DFT results

| Formula | Space group | Case | Theory | Remark | Result | lab value |
|---|---|---|---|---|---|---|
| Co$_2$Tl$_6$Na$_8$O$_9$ | P-3 | - | PBE+U | - | maximum site-projected spin moment 2.610 μB | - |
| TiMoTe$_4$ | P4/mmm | - | HSE06 | - | maximum site-projected spin moment 1.892 μB | - |
| FeLi$_2$As$_2$O$_7$ | P-1 | - | r²SCAN | - | maximum site-projected spin moment 3.650 μB | - |
| trinickel tellurate (Ni$_3$TeO$_6$) | R3 | spins ferromagnetic | r²SCAN | - | maximum site-projected spin moment 1.653 μB | Ni3TeO6 (R3): ordered moment 1.93 μB (for Ni, 1.5 K, neutron powder diffraction) |
| corundum-type chromic oxide | - | - | PBEsol | doubtful | maximum site-projected spin moment 2.160 μB | ordered moment 2.76 μB (corundum, for Cr) |
| Sr2MnOsO6 | I4/m | - | PBE+U | - | maximum site-projected spin moment 4.500 μB | - |
| VCoRbO$_4$ | Pna2$_1$ | - | PBE+U | - | maximum site-projected spin moment 2.650 μB | - |
| H$_4$FeMnO$_4$ | P2/m | - | HSE06 | not the ground state | maximum site-projected spin moment 4.316 μB | - |
| Fe3Co2Ni | P4/mmm | +2% uniaxial strain along [001] | LDA | - | maximum site-projected spin moment 2.554 μB; total energy per atom referenced to zero strain 0.590 meV per atom; uniaxial tensile stress (negative in compression) 0.971 GPa | - |
| VOCl | Pmmn | +2.25% biaxial strain in the (001) plane | rev-vdW-DF2 | - | maximum site-projected spin moment 1.873 μB; total energy per atom referenced to zero strain 5.985 meV per atom; mean in-plane stress σ$_∥$ (positive = tensile) 2.959 GPa | unstrained VOCl (orthorhombic, Pmmn): ordered moment 1.48 μB (for V, 4 K) |
| copper dichloride (CuCl$_2$) | - | 2D form | WC | - | maximum site-projected spin moment 0.057 μB | - |
| Co$_3$Li$_3$OF$_7$ | Cm | - | r²SCAN | - | maximum site-projected spin moment 2.720 μB | - |
| VNiSbO$_6$ | Cc | - | PBE | not the ground state | maximum site-projected spin moment 1.492 μB | - |
| MgCoTi2O6 | R3 | on the lattice of MgMnTi2O6 | PBE | doubtful | maximum site-projected spin moment 2.547 μB | - |
| Al$_2$FeLaO$_6$ | I-42m | - | SCAN | not the ground state | maximum site-projected spin moment 4.040 μB | - |
| ReZnBa$_2$O$_6$ | Fm-3m | - | PBE | - | maximum site-projected spin moment 0.711 μB | - |
| GdLiSe$_2$ | R-3m | - | PW91 | - | maximum site-projected spin moment 6.921 μB | - |
| NbW$_2$VS$_8$ | P3m1 | +1.5% biaxial strain in the (0001) plane | PBE+D3(BJ) | - | maximum site-projected spin moment 0.804 μB; total energy per atom referenced to zero strain 6.172 meV per atom; mean in-plane stress σ$_∥$ (positive = tensile) 3.858 GPa | - |
| MnCdTe$_2$ | Cm | -1.5% biaxial strain in the (001) plane | mBJ | - | maximum site-projected spin moment 4.301 μB | - |
| nickel(II) chromate (NiCrO$_4$) | Cmcm | - | PBE0 | - | maximum site-projected spin moment 1.607 μB | - |
| Mn$_3$ScBa$_2$O$_7$ | Pmmm | - | r²SCAN | - | maximum site-projected spin moment 4.140 μB | - |
| MnHfSr$_2$O$_6$ | P4/mmm | +3% uniaxial strain along [100] | PBE | not the ground state | maximum site-projected spin moment 2.770 μB | - |
| V$_2$Ni$_2$La$_8$O$_{17}$ | C2 | - | PBE+U | - | maximum site-projected spin moment 1.870 μB | - |
| Ni$_5$Fe$_2$Sr$_2$F$_{18}$ | P-1 | - | r²SCAN | - | maximum site-projected spin moment 3.690 μB | - |
| V$_2$Pb$_3$MgO$_9$ | Cm | - | PBE+U | - | maximum site-projected spin moment 0.000 μB | - |
| 1T-MnLi$_2$O$_2$ | - | +1.5% uniaxial strain along [0001] | SCAN | - | maximum site-projected spin moment 4.513 μB | - |
| FeCsS$_2$O$_8$ | P-3m1 | - | r²SCAN | - | maximum site-projected spin moment 4.210 μB | - |
| rhombohedral bismuth iron oxide | R3c | at 8 GPa | SCAN | - | maximum site-projected spin moment 3.937 μB | BiFeO3 (R3c) at ambient pressure: ordered moment 3.8 μB (for Fe, approximate) |
| MnAs$_2$O$_6$ | P-31m | - | LAK | - | maximum site-projected spin moment 4.594 μB | - |
| CrF2 | P21/c | +2.4% biaxial strain in the (100) plane, other dimensions held | r2SCAN+rVV10 | - | maximum site-projected spin moment 3.110 μB; total energy per atom referenced to zero strain 7.948 meV per atom; mean in-plane stress σ$_∥$ (positive = tensile) 3.989 GPa | CrF2 (P21/c): ordered moment 3.6 μB (for Cr, give or take 0.2, at 1.9 K, by neutron diffraction, on a powder) |
| WVN$_2$Se$_2$ | P4/mmm | -3% biaxial strain in the (001) plane | PBE | - | maximum site-projected spin moment 0.498 μB | - |
| Cr$_3$NiLi$_2$O$_8$ | R-3m | - | PBE+U | - | maximum site-projected spin moment 2.240 μB | - |